Simulation summary

- AlTi₃C₂N₂ (space group P3m1): SG4 V/N 11.1 Å³ per atom
- Bi₂STeCl₂ (space group P3m1), +2% [0001] uniaxial strain, lateral dimensions fixed: r2SCAN+D3(BJ)-ATM elastic strain energy 0.745 meV per atom, axial stress under uniaxial loading (tensile positive) 0.371 GPa
- intermetallic YOs (space group P6₃/mmc): DFT (PBEsol) bulk modulus B 124 GPa
- CdPbMgO₂ICl (space group Cm): DFT (PBEsol) G_VRH 14.58 GPa, Young's modulus (Voigt–Reuss–Hill average) 38.55 GPa, Poisson's ratio (Hill) 0.322, v_L (polycrystal) 3.031 km/s, transverse sound velocity v_t of the polycrystalline aggregate 1.553 km/s
- intermetallic Cu₃Ni (space group Pm3̄m): DFT (r2SCAN) density of states within about 0.2 eV of the Fermi energy 0.521 states/eV per atom, mean Fermi speed 4.486 10⁵ m/s, G_VRH 57.24 GPa, Young's modulus (Voigt–Reuss–Hill average) 155.1 GPa, elastic stiffness constant C11 214.5 GPa, elastic stiffness constant C12 159.2 GPa
- In₂HgCu₂Se₄S (space group Cm): PET-OMAD-S (machine-learned potential) enthalpy of formation -0.38 eV/atom
- In₄S₄TeSe (space group Imm2), shear strain of +4.5% between the [010] and [001] directions: TPSSh theoretical smallest valence-to-conduction band gap at the same k-point 2.367 eV
- mercury zinc oxide HgZnO₂ (space group R3m): DFT (PBEsol) V/N 14.1 Å³ per atom
- TaGeP (space group P4/nmm): PET-MAD-S 1.6 (machine-learned potential) V/N 15.9 Å³ per atom
- Ga₄P₂AsSb (space group Pmm2): DFT (PBEsol) (remark: without LO-TO splitting) highest phonon wavenumber at q = 0 (without LO–TO splitting) 336 cm^-1
- 4H-GaSe, uniaxially strained by +2% along [112̄0]: r2SCAN+D3(BJ) lattice parameter a 3.760 Å, unit-cell edge length c 32.04 Å, density ρ 4.974 g cm⁻³, average nearest-neighbor distance 2.443 Å, shortest Ga–X distance (X in the first shell) 2.431 Å, longest Ga bond length in the first coordination shell 2.470 Å; vs experiment: unstrained GaSe (4-layer polytype, P63mc): a = 3.755, c = 31.99 Å (crystal structure determination); unstrained GaSe (hexagonal, P63/mmc): density = 5.03 g/cm³
- CuPN2 (space group I-42d), -1.2% uniaxial strain along [001]: DFT (PBEsol) (remark: without LO-TO splitting) highest phonon wavenumber at q = 0 (without LO–TO splitting) 984 cm^-1
- Mg2CuSn (space group P4/mmm), on the lattice of Mg2AuSn: DFT (r2SCAN) average nearest-neighbor distance 2.896 Å, mean Cu-site bond distance (CN = 8) 2.779 Å
- scandium niobium vanadium phosphide ScNbV₂P₂ (space group I4mm): OFR2 enthalpy of formation -1.01 eV/atom
- Y4Sn2N (space group I4/mmm): DFT (r2SCAN) enthalpy of formation -1.17 eV/atom
- CuBa₂O₂F₂ (space group I4/mmm), shear strain of +5.4% between the [110] and [001] directions: TM theoretical band gap 0.00 eV